| formula | symmetry | system | method | remark | result | measured |
|---|---|---|---|---|---|---|
| AgCuRu2 | P2/m, no. 10 | - | DFT (PBE) | doubtful: it includes the strain energy of another functional's geometry | energy of mixing from RuCu and RuAg in the R-3m structure 31.95 meV/atom | - |
| NbTaO5 | Pmn21, no. 31 | (100) facet, slab thickness = 5.7 Å | DFT (PBEsol) | - | electron affinity 3.76 eV | - |
| MgBrI | P3m1 | - | PBE+D3(BJ) | - | theoretical band gap 3.26 eV | - |
| LaCo2B2 | I4/mmm | (100) surface, 3.6 Å film | r2SCAN meta-GGA | - | theoretical band gap 0.00 eV | bulk LaCo2B2 (I4/mmm): band gap = 0 eV (metallic, no gap) |